Calculated properties

| crystal | space group | case | expt. | functional | remark | result |
|---|---|---|---|---|---|---|
| CoCu2Au3In6 | P2/m | - | - | r2SCAN meta-GGA | - | density of electronic states g(E) within roughly 0.4 eV on either side of the Fermi level 0.399 states/eV per atom |
| perovskite cesium cadmium fluoride | - | neutral Cd vacancy (V_Cd), 40-atom supercell, referenced to the pure elements | - | DFT (PBEsol) | doubtful: it includes the strain energy of another functional's geometry | ΔE_f 6.66 eV |
| tetragonal Ca2AsH | P4/mmm, tetragonal | substitutional P impurity at the As site (P_As), 1-in-8 replacement | - | DFT (PBEsol) | - | a 4.693 Å; c-axis lattice parameter 3.828 Å; ⟨d_NN⟩ (dopant site, 8-fold coordination) 2.999 Å; relative change in mean atomic volume -0.709 % |
| rhombohedral ordered K2Se0.5Te0.5(11-20) surface | R-3m, rhombohedral | 11.1 Å thick film | - | DFT (PBEsol) | - | electron affinity (EA) 1.94 eV |
| cubic Na2PtH6(111) surface | Fm-3m, cubic | 12.5 Å thick film | - | DFT-LDA | - | ionisation energy 5.80 eV |
| rhombohedral GdYPt2Bi2 | R3m, rhombohedral | substitutional Sr impurity at the Y site (Sr_Y), 1-in-4 replacement | - | DFT (PBEsol) | - | substitution energy 1.14 eV |
| thortveitite-type magnesium pyroarsenate | - | substitutional Si impurity at the As site (Si_As), 1-in-6 replacement | - | DFT-LDA | - | calculated max. energy gap near E_F 2.991 eV; calculated energy separation between the highest filled and lowest empty states 0.132 eV |
| orthorhombic nickel monosilicide(010) surface | Pmmn, orthorhombic | 11.4 Å thick film | - | DFT (PBEsol) | - | density of electronic states g(E) within roughly 0.2 eV on either side of the Fermi level 0.358 states/eV per atom |
| alpha-vanadium pentoxide(010) surface | Pmmn, orthorhombic | 11.7 Å thick film | bulk V2O5 (Pmmn): smallest direct gap 2.3 eV (powder, diffuse reflectance) | HSE06 hybrid DFT | - | calculated direct band gap 3.015 eV |
| orthorhombic TaTi3Si4 | Pmmm, orthorhombic | substitutional Sb impurity at the Si site (Sb_Si) (site 2 of 2), 1-in-16 replacement | - | DFT (PBEsol) | - | substitution energy 1.15 eV |
| monoclinic Ge4CoSi11 | Cm, monoclinic | middle impurity pair | - | DFT (PBE) | doubtful: it includes the strain energy of another functional's geometry | defect–defect interaction energy (negative if attractive) -0.539 eV |
| tetragonal ScZr2C3 | I4/mmm, tetragonal | neutral C vacancy (V_C) (next to 4 Sc and 2 Zr), supercell size: 30 atoms | - | DFT-LDA | - | mean radial shift ⟨Δr⟩ of the defect's first neighbours (negative if inward) 0.133 Å; maximum atomic displacement in the host lattice 0.145 Å |
| ZrSiC2 | R3m | Al substituting for Si, 1 in 7 | - | r2SCAN meta-GGA | - | substitution energy 0.68 eV |
| trigonal ordered Si0.75Ge0.25O2 | P3m1, trigonal | - | - | DFT (PBE) | - | cell volume per atom 18.3 Å3/atom |
| orthorhombic In3P2Sb(100) surface | Imm2, orthorhombic | 8.6 Å thick film | - | RPBE+D3 | - | calculated direct band gap 1.242 eV |
| rhombohedral La2ScAlO6(11-20) surface | R-3, rhombohedral | 11.1 Å thick film | - | MACE-MPA-0 (machine-learned potential) | - | surface energy γ 1.01 J/m² |
| BaSrZn2O2S2 | Amm2 | - | - | DFT (PBEsol) | - | mass per unit volume 5.211 g/cm^3; average nearest-neighbor distance 2.246 Å; a 5.952 Å; unit-cell edge length b 3.852 Å; c-axis lattice parameter 12.56 Å; mean bond length at the Sr site for 4-fold coordination 2.716 Å |
| monoclinic W2PN3 | Cm, monoclinic | - | - | r2SCAN meta-GGA | - | isotropic shear modulus μ (Hill approximation) 168.1 GPa; E_VRH 424.5 GPa; ω_max(Γ) of the simulation cell 1050 cm-1; E_mix (ref. WN2 and WP2, both P-6m2) 123.9 meV per atom; Poisson's ratio ν_H in the Hill approximation 0.263; polycrystalline P-wave velocity 6.867 km s⁻¹ |
| thortveitite (Sc2Si2O7) | C2/m | Ga substituting for Si, 1 in 6 | - | DFT (PBE) | - | a 6.480 Å; unit-cell edge length b 8.711 Å; c-axis lattice parameter 4.839 Å; ⟨d_NN⟩ (dopant site, 4-fold coordination) 1.841 Å; relative change in mean atomic volume 2.547 % |
| pyrite-type tin dioxide | Pa-3, cubic | - | SnO2 (P42/mnm): volume 11.91 Å³/atom (diffraction) | DFT (PBEsol) | - | cell volume per atom 11.1 Å3/atom |
| alpha′-Ag3In | Pm-3m | neutral C interstitial, 32-atom cell, In-rich | - | DFT (PBEsol) | - | ΔE_f 3.79 eV |
| Ga2TeSe | P3m1 | - | GaTe0.5Se0.5 (alloy, monoclinic, C2/m): band gap 1.8 eV (nanostructure, photoluminescence) | PBE+D3+SOC | - | calculated band gap 0.26 eV |
| rhombohedral Ca2TiSnO6 | R3, rhombohedral | - | - | MACE-MPA-0+D3(BJ) (machine-learned potential) | - | compression modulus 135 GPa |
| tetragonal Sr2TiSnO6(100) surface | I4/m, tetragonal | 11.3 Å thick film | - | DFT (PBE) | - | surface energy γ 0.94 J/m² |